How well do first-principles methods describe CeMgTl (P-62m)?

Volume: calculated: r²SCAN 27.9 Å³/atom | experiment: 27.32 Å³/atom (diffraction)